1. Ti4CO [I41md], (110) surface, 4.9 Å film: LDA theoretical energy gap 0.0 eV
2. CuAu [Pm$\bar{3}$m], (110) facet, 8.6-Å-thick slab: r2SCAN theoretical energy gap 0.0 eV
3. W$_2$ZrO$_8$ [P$\bar{3}$m1], two-dimensional structure, 2 ML: HSE12s+SOC theoretical energy gap 5.1 eV [observed: bulk W2ZrO8 (P213): band gap 4.0 eV]
4. W$_2$MoBaSe$_3$ [P2$_1$/m]: optPBE-vdW theoretical energy gap 0.0 eV
5. Ag3CuIn3 [P63/mmc], (10-11) surface, 7.6 Å film: HSEsol theoretical energy gap 0.0 eV
6. GaCuLa [P$\bar{6}$2m], (10$\bar{1}$0) facet, 18.2-Å-thick slab: r2SCAN+SOC theoretical energy gap 0.0 eV
7. NbSe$_2$H [R3m]: HISS theoretical energy gap 2.2 eV
8. ZrSn3Se8 [P2/m], sheet, 1 layer: HSE06+D3 theoretical energy gap 0.8 eV
9. ordered GaTe$_{0.375}$Se$_{0.625}$ [Cm], two-dimensional structure, 1-layer-thick film: HISS theoretical energy gap 2.7 eV
10. Ag6ZnGa5 [C2/m], (010) surface, 13.1 Å film: r2SCAN+SOC theoretical energy gap 0.0 eV
11. AlGa$_2$Y$_6$ [P$\bar{6}$2m]: PBEsol theoretical energy gap 0.0 eV
12. Ni$_3$Pt$_6$WMo$_2$ [Cmmm]: r2SCAN theoretical energy gap 0.0 eV
13. GaNiRh$_2$Sc$_4$ [R$\bar{3}$m], (10$\bar{1}$0) facet, 6.5-Å-thick slab: HSEsol theoretical energy gap 0.0 eV
14. PtPd$_3$Ge$_2$ [C2/c], (001) facet, 7.6-Å-thick slab: PBEsol theoretical energy gap 0.0 eV
15. AuO [P2$_1$/c], (110) facet, 14.0-Å-thick slab: WC theoretical energy gap 0.0 eV
16. Ca$_2$AsI [R$\bar{3}$m], (11$\bar{2}$0) facet, 6.5-Å-thick slab: GW (G0W0@r2SCAN) theoretical energy gap 2.3 eV
17. Cr$_2$FeSe$_4$ [C2/m], (010) facet, 3.6-Å-thick slab: HSE12 (remark: doubtful) theoretical energy gap 1.0 eV
18. Ga$_2$Ag$_7$Au$_2$ [C2/m], (010) facet, 8.0-Å-thick slab: HSE06 theoretical energy gap 0.0 eV
19. PbZnYb [P6$_3$mc], (10$\bar{1}$0) facet, 16.3-Å-thick slab: HSE06 theoretical energy gap 0.0 eV
20. TaNbRu6 [P4/mmm]: r2SCAN theoretical energy gap 0.0 eV
21. Zn$_2$Ag$_6$Au, (110)-cut slab, thickness t ≈ 11 Å (ordered-cell indices), In substitution at the outermost Ag sites: HSE06 theoretical energy gap 0.0 eV
22. Cs2Sn2Bi2I3Br9 [P1]: HSE06 theoretical energy gap 3.1 eV
23. AgAsO$_3$ [R$\bar{3}$], (11$\bar{2}$0) facet, 9.8-Å-thick slab: HSE06 theoretical energy gap 2.6 eV
24. ScHfAu4 [C2/m], (010) surface, 8.8 Å film: HSE06 theoretical energy gap 0.0 eV
25. Ga$_3$In$_2$P$_4$As [Cm], (010) facet, 4.0-Å-thick slab: HSE06 theoretical energy gap 2.5 eV
26. Sb$_6$Se$_6$TeS$_2$ [Cm]: GW (G0W0@HSE06) theoretical energy gap 0.7 eV
27. LaLi$_2$NaP$_2$ [P$\bar{3}$m1], (11$\bar{2}$0) facet, 4.3-Å-thick slab: optB88-vdW theoretical energy gap 1.4 eV
28. Ag$_2$PtY [I4/mmm], (100) facet, 6.0-Å-thick slab: HSE06 theoretical energy gap 0.0 eV
29. CdSrBaAs$_2$ [Cmc2$_1$], (100) facet, 9.0-Å-thick slab: HSE06 theoretical energy gap 1.1 eV
30. SnSc$_2$MgO$_6$ [P$\bar{3}$m1]: HSEsol theoretical energy gap 1.9 eV
31. CsBr$_2$ [I4/mmm], (110) facet, 6.9-Å-thick slab: WC theoretical energy gap 2.0 eV
32. Y$_8$C$_2$SeS$_3$ [C2/m]: r2SCAN theoretical energy gap 0.0 eV